SnRuAs2 (R3m), at 1 GPa by PBEsol => volumetric change -1.290 %
Mo6InS8 (R-3), -1.5% biaxial strain in the (0001) plane by GFN1-xTB (tight binding) => volume per atom 17.5 Å³/atom
HfTa3C4 (Pm-3m) by PET-OMat-S (machine-learned potential) => volume per atom 11.5 Å³/atom
W2TaN3 (P-6m2) by PBEsol => electronic density of states near the Fermi level (within about 0.2 eV) 0.424 states/eV per atom
FeCo2Ni (P4/mmm) by LDA => magnetic moment 1.59 μ_B/atom
TiO2 (P3221), (0001) plane strained biaxially by +1.6% by PET-OMAD-S (machine-learned potential) => volume per atom 19.8 Å³/atom; vs expt.: unstrained TiO2 (P42/mnm): volume = 10.39 Å³/atom (diffraction)
PtRu (P4/mmm), (001) plane strained biaxially by -0.8% by WC => volume per atom 14.1 Å³/atom
Ga2AlIn3N6 (P31m) by PET-OMat-S (machine-learned potential) => volume per atom 13.7 Å³/atom
SnSc2CdO6 (P-3m1) by rev-vdW-DF2 => calculated bandgap 0.24 eV
W4Se5Te3 (P3m1) by PBE+D3(BJ) => CBM effective mass 0.47 mₑ
MnS2 (Pa-3) by PET-OMat-S (machine-learned potential) => volume per atom 13.6 Å³/atom
AlW3C2 (P63/mmc) by LDA => electronic density of states near the Fermi level (within about 0.4 eV) 0.616 states/eV per atom
In2SeS (P-6m2) by PBE+D4 => mh* (harmonic average over directions) 0.163 mₑ
Hf2SrBaO6 (Cmmm) by r2SCAN (remark: doubtful) => mh* (harmonic average over directions) 1.549 mₑ
MoWTe4 (P-3m1) by rev-vdW-DF2 => CBM effective mass 0.49 mₑ
In2Sc2YN5 (R-3m) by MACE-MPA-0 (machine-learned potential) => stiffness matrix element C44 82.29 GPa
Ge3Sn3N8 (P-6) by MACE-MPA-0 (machine-learned potential) (remark: without LO-TO splitting) => highest optical phonon frequency at Γ 729 cm^-1
TaAs (I41md), (001) plane strained biaxially by +1% by PBE => volume per atom 17.8 Å³/atom
AlIn3N4 (Cm), (001) plane strained biaxially by +1.5% by r2SCAN => volume per atom 14.4 Å³/atom
Zn7MgO8 (C2/m) by PBEsol => volume per atom 9.7 Å³/atom
Ca3Co2Pt2P4 (P-3m1) by PBE => lattice parameter a 3.950 Å, cell length c 15.11 Å
TlGeBrI2 (Cm), keeping the CsGeBrI2 lattice by GW (G0W0 from PBE) => calculated bandgap 1.37 eV
Hg4Ni (Im-3m), under an applied pressure of 3 GPa by PBEsol => lowest ω_opt(Γ) (< 0 if imaginary) 32.41 cm^-1
Al3Co (Pm-3m) by PBE => volume per atom 13.7 Å³/atom